Calculations on AgNCO in Cmcm (4 GPa) with EV93 yield a calculated E_gap of 1.81 eV. In experiments on AgNCO (Cmcm) at ambient pressure, the optical gap is 4.0 eV (optical).
Calculations on NiMnZr8 in C2/m (-1.5% uniaxial strain parallel to [010]) with PET-OMat-S (machine-learned potential) yield an atomic volume of 20.3 Å³ per atom.
Calculations on Ni2Au5 in I4/mmm (2 GPa) with PBEsol yield an atomic volume of 14.9 Å³ per atom.
Calculations on MnCaF6 in Fm-3m with PBEsol yield a maximum spin magnetic moment on a single atom of 2.670 μB.
With r2SCAN, we obtain for BiAsSe in Pnma a formation enthalpy of -0.18 eV atom⁻¹.
With PET-OMat-S (machine-learned potential), we obtain for Ni3Pd2B2 in C2/m a lowest zone-center optical phonon frequency (negative if imaginary) of 124.6 cm-1.
Calculations on SnAu in P21/m with HSE06 yield a D(E) averaged from about 0.2 eV below to about 0.2 eV above E_F of 0.336 states/eV per atom and a ⟨v_F⟩ of 12.10 10⁵ m/s.
Calculations on HoNaS2 in R-3m with PBEsol (remark: not the ground state) yield a unit-cell edge length a of 3.927 angstrom, a lattice constant c of 19.64 angstrom, a density of 4.785 g cm⁻³ and a mean nearest-neighbour distance of 2.753 angstrom. Experimentally, it has a = 3.949, c = 19.86 Å (α-NaFeO2 type, X-ray diffraction).
Calculations on fluorite-type In2Au (-0.75% uniaxial strain parallel to [111]) with WC yield a D(E) averaged from about 0.2 eV below to about 0.2 eV above E_F of 0.347 states/eV per atom and a ⟨v_F⟩ of 11.47 10⁵ m/s.
Calculations on PdCo3 in P63/mmc (spin-restricted) with RPA@PBEsol (remark: doubtful: it includes the strain energy of another functional's geometry) yield an energy difference ΔE relative to the calculation started from ferromagnetic (FM) order of 466.3 meV per Co atom.
Calculations on Cs3AsS4 in I-43m with LDA yield a hole conductivity effective mass (directional harmonic mean) of 2.459 m0.
With PBEsol, we obtain for Cu3Ti2 in Cmcm a magnetic moment of 0.19 μB/atom.